Calculated properties

Crystal & Symmetry & Case & Functional & Remark & Result & measured \\
\hline
Ru$_2$IrCo & I4/mmm, #139 & - & SevenNet-l3i5 (machine-learned potential) & without LO-TO splitting & highest phonon wavenumber at q = 0 (without LO–TO splitting) 198 cm^-1 & - \\
(11$\bar{2}$0)-oriented AgIn surface & P3m1, #156 & 8.2-Å-thick slab & optB88-vdW & - & mean density of states in a window of roughly ±0.2 eV centred on E$_F$ 0.281 states/eV per atom & - \\
Cs3P2Cl9 & P-3m1 & neutral P vacancy, 28-atom cell & r²SCAN+rVV10 & doubtful & total magnetization of the cell 1 μB & - \\
(110)-oriented cubic sodium bismuthide surface & - & 10.7-Å-thick slab & r2SCAN & doubtful: the gap is so narrow that the bands may be crossed or inverted & theoretical E$_{gap}$ 0.1 eV & Na3Bi (monolayer (single triple layer), (001) oriented, P63/mmc): band gap 0.44 eV (monolayer, film, 5 K, scanning tunnelling spectroscopy) \\
SrTiGeO$_5$ & P2$_1$/c, #14 & neutral $\mathrm{V_{O}}$ (site 4 of 5), pure-element reservoirs, 32-atom supercell & PBEsol & - & formation enthalpy 5.6 eV & - \\
AgCu5I6 & Pm & - & GFN1-xTB (tight binding) & - & Hill shear modulus 15.38 GPa; E$_{VRH}$ 41.96 GPa & - \\
Li$_2$Sn$_5$ & P4/mbm, #127 & - & PBEsol & doubtful & mean density of states in a window of roughly ±0.4 eV centred on E$_F$ 0.346 states/eV per atom & - \\
GaAl3Sb4 & R3m & (11-20) surface, 4.4 Å film & PBEsol & - & surface formation energy 0.5 J/m2 & - \\